First-principles data

1. intermetallic TaAu2Al (space group P63/mmc, no. 194), on the lattice of ZrAu2Al: rev-vdW-DF2 average DOS within approximately ±0.2 eV of the Fermi level 0.548 states/eV per atom
2. MgZnY4Sc2N2 (space group I4/mmm): DFT-r2SCAN crystal density 4.490 g/cm³, average nearest-neighbor distance ⟨d_NN⟩ 2.506 Å, lattice parameter a 6.901 Å, c-axis length 8.748 Å, average distance between Mg and its 12 nearest neighbours 3.334 Å, average distance between Zn and its 12 nearest neighbours 3.334 Å
3. BAl2P2As (space group P3m1): PET-MAD-S 1.6+D3(BJ) (machine-learned potential) isotropic shear modulus μ (Hill approximation) 57.60 GPa, Young's modulus E in the Hill approximation 143.0 GPa, C11 161.9 GPa, C12 49.94 GPa, C13 46.81 GPa, C33 226.3 GPa
4. Au2Si (gold silicide) (space group Cmc21, no. 36): DFT-r2SCAN ΔH_f 0.1 eV atom⁻¹
5. LaSi3 (lanthanum silicide) (space group Pmmn, no. 59): DFT-r2SCAN crystal density 4.714 g/cm³, average nearest-neighbor distance ⟨d_NN⟩ 2.647 Å, lattice parameter a 4.550 Å, unit cell dimension b 6.021 Å, c-axis length 5.739 Å, average distance from the Si site to its first coordination shell 2.839 Å
6. Ta2MoSi6 (tantalum molybdenum silicide) (space group C222, no. 21): DFT (LDA) volume 14 A^3/atom
7. lanthanum diselenide (LaSe2) (space group Immm, no. 71), +2.25% biaxial strain in the (010) plane, other dimensions held: r2SCAN0+SOC theoretical electronic band gap 2.8 eV; vs measured: LaSe2 (P21/c): band gap 1.06 eV (film, optical transmission)
8. CuBiOTe (space group P4/nmm, no. 129), -1.5% uniaxial strain along [100]: PET-MAD-S 1.6 (machine-learned potential) energy difference ΔE with respect to the unstrained lattice 1.368 meV per atom, uniaxial tensile stress (negative in compression) -1.489 GPa